First-principles data

NbAs [Fm-3m]
functional: SevenNet-l3i5 (machine-learned potential)
formation energy: -0.4 eV/atom

Sc<sub>2</sub>InGaO<sub>6</sub> [Cm]
functional: LDA
formation energy: -2.8 eV/atom

cubic Ti<sub>2</sub>C
functional: GGA-PBEsol
formation energy: -0.7 eV/atom

ordered In<sub>0.5</sub>Al<sub>0.5</sub>Bi [Pmmm]
functional: GGA-PBE
formation energy: 0.1 eV/atom

InY<sub>4</sub>AlN<sub>6</sub> [P3m1]
functional: PET-OMat-S (machine-learned potential)
formation energy: -1.2 eV/atom

ordered Hf<sub>0.5</sub>Ti<sub>0.5</sub>O<sub>2</sub> [Pc]
functional: GGA-PBE
formation energy: -3.3 eV/atom
expt.: HfTiO4 (orthorhombic alpha-PbO2 type, disordered, Pbcn): formation enthalpy -2034 kJ/mol (powder, 298 K, oxide-melt solution calorimetry with tabulated oxide enthalpies)

Eu<sub>3</sub>ZrBi<sub>3</sub>Sb<sub>2</sub> [P6<sub>3</sub>/mcm]
functional: PBE+U
formation energy: -0.7 eV/atom

ordered Cd<sub>0.8</sub>Hg<sub>0.2</sub>Se [Cm]
functional: SCAN
remark: doubtful: it includes the strain energy of another functional's geometry
formation energy: -0.6 eV/atom

SrCuPbO<sub>4</sub> [I4mm]
functional: GGA-PBEsol
formation energy: -1.4 eV/atom

Au<sub>2</sub>O<sub>3</sub> [Fdd2]
functional: vdW-DF-C09
formation energy: -0.1 eV/atom
expt.: formation enthalpy -13 kJ/mol (powder, differential scanning calorimetry of thermal decomposition)

CsReS4 [I41/amd]
functional: MACE-MPA-0+D3(BJ) (machine-learned potential)
formation energy: -0.6 eV/atom

Mo<sub>2</sub>RuCoSi<sub>2</sub> [Pmmm]
functional: RPBE
remark: doubtful: it includes the strain energy of another functional's geometry
formation energy: 0.0 eV/atom

Na<sub>2</sub>CoSnO<sub>4</sub> [C2/m]
functional: GGA-PBE
formation energy: -1.4 eV/atom

Ti<sub>2</sub>NbVN<sub>4</sub> [C2/m]
functional: GGA-PBE
remark: doubtful: it includes the strain energy of another functional's geometry
formation energy: -1.4 eV/atom

CdSnS<sub>2</sub> [P4mm]
functional: rev-vdW-DF2
formation energy: -0.4 eV/atom

KNbV<sub>2</sub>O<sub>8</sub> [R-3]
functional: PBE+U
formation energy: -2.6 eV/atom